* Ga$_2$SbS$_4$ in I4/m, tetragonal, +2.4% (001) biaxial strain: mBEEF mean atomic volume 26.8 A^3/atom
* SnInAgSe$_4$ in I$\bar{4}$, tetragonal: r²SCAN+SOC E$_{form}$ -0.49 eV per atom
* SrCd$_2$Br$_6$ in P$\bar{6}$2m, hexagonal: PET-MAD-S 1.6 (machine-learned potential) (remark: without LO-TO splitting) top zone-centre optical mode 163 cm-1
* famatinite (Cu$_3$SbS$_4$), uniaxial [100] strain of +2%, laterally clamped: SevenNet-l3i5 (machine-learned potential) lowest Γ-point phonon frequency excluding acoustic modes (imaginary reported as negative) 62.32 cm-1
* ScCa$_3$Ba$_4$Sb$_4$ in I$\bar{4}$2m, tetragonal: PET-OMat-S (machine-learned potential) bulk modulus B$_0$ 28 GPa
* SnSrO$_2$ in Pmmn, orthorhombic: r²SCAN+D3(BJ) calculated E$_g$ 1.36 eV
* Ag$_3$Nb$_4$ in P6/mmm, hexagonal: DFT-PBEsol mean atomic volume 17.3 A^3/atom
* RbKAgAs in P21/m: DD-PBE0 calculated E$_g$ (direct) 2.072 eV
* TaNbCu3Ti3 in P4mm: DFT-r2SCAN (remark: without LO-TO splitting) top zone-centre optical mode 289 cm-1
* SnBe$_2$SiAs$_4$ in I$\bar{4}$, tetragonal, +0.8% (110) biaxial strain: DFT-PBEsol lowest Γ-point phonon frequency excluding acoustic modes (imaginary reported as negative) 91.46 cm-1
* Zn$_2$Ru$_4$TiGe in P4/mmm, tetragonal: AM05 DOS within ~0.2 eV of E$_F$ 0.919 states/eV per atom
* BiZn$_3$Sr$_3$As$_2$H$_3$ in R3, rhombohedral, under an applied pressure of 2.5 GPa: PET-OMat-S (machine-learned potential) lowest Γ-point phonon frequency excluding acoustic modes (imaginary reported as negative) 66.88 cm-1
* Heusler InCu$_2$Ti in Fm$\bar{3}$m, cubic: DFT (LDA) DOS within ~0.2 eV of E$_F$ 0.464 states/eV per atom, avg. Fermi velocity v$_F$ 4.551 10⁵ m/s
* Mg$_2$SbAs$_3$ in C2, monoclinic: DFT-HSE06 E$_{form}$ -0.37 eV per atom
* SrSiO$_3$ (strontium metasilicate) in Pm$\bar{3}$m, cubic, -0.8% axial strain in the [110] direction: HSE06+BSE n at 589 nm including e–h interaction 1.981; vs observed: unstrained SrSiO3 (amorphous): refractive index = 1.633 (at 589 nm)
* Al$_4$GaInP$_2$Sb$_4$ in Cm, monoclinic: HISS+SOC mean atomic volume 26.5 A^3/atom
* InFrTe$_2$ in P6$_3$/mmc, hexagonal: DFT-PBEsol E$_{form}$ -0.54 eV per atom
* Ga$_3$InSb$_4$ in Cm, monoclinic: DFT-PBEsol Debye temperature from elastic constants 235.6 K
* rock-salt BaO in Fm-3m, +2.4% biaxial strain in the (001) plane, other dimensions held: DFT-HSE06 calculated E$_g$ 3.27 eV; vs observed: unstrained BaO (Fm-3m): band gap = 3.95 eV
* MgSiPSb in I2$_1$2$_1$2$_1$, orthorhombic, with the lattice vectors of MgSiPAs: DFT-PBEsol lowest Γ-point phonon frequency excluding acoustic modes (imaginary reported as negative) -25.52 cm-1
* AuInAs$_2$ in P2/m, monoclinic: BEEF-vdW DOS within ~0.2 eV of E$_F$ 0.412 states/eV per atom
* SnC in Imm2, on the lattice of GeC: DFT-r2SCAN mean nearest-neighbor separation 1.743 Å, average first-shell bond length around the Sn site 2.047 Å
* Hg$_3$S$_2$Se in Cmc2$_1$, orthorhombic: SevenNet-l3i5 (machine-learned potential) (remark: without LO-TO splitting) top zone-centre optical mode 257 cm-1
* SnCd$_4$Sb in P4/mmm, tetragonal: DFT (LDA) mean atomic volume 25.3 A^3/atom
* NbTi$_2$Zr$_3$N$_6$ in P3m1, trigonal: MACE-MPA-0 (machine-learned potential) E$_{form}$ -1.60 eV per atom
* PdBa$_2$Ge in Amm2, orthorhombic: DFT-PBEsol (remark: without LO-TO splitting) top zone-centre optical mode 203 cm-1
* Al$_5$Ru in Pmmm, orthorhombic: MACE-MPA-0 (machine-learned potential) mean atomic volume 15.1 A^3/atom
* rhombohedral Ge₄SSeTe₂ in R3m: HSE12s mean atomic volume 24.7 A^3/atom
* AlPdLa in P$\bar{6}$m2, hexagonal: r²SCAN+SOC calculated E$_g$ 0.00 eV
* L12 Ni$_3$Pt in Pm$\bar{3}$m, cubic: AM05 calculated E$_g$ 0.00 eV
* 2H-molybdenum ditelluride, -1% (0001) biaxial strain: rev-vdW-DF2 strain energy E$_s$ 2.559 meV atom⁻¹, average in-plane normal stress (+ tensile, − compressive) -1.563 GPa
* V$_2$WC$_3$ in Cm, monoclinic: HSE12 DOS within ~0.2 eV of E$_F$ 0.164 states/eV per atom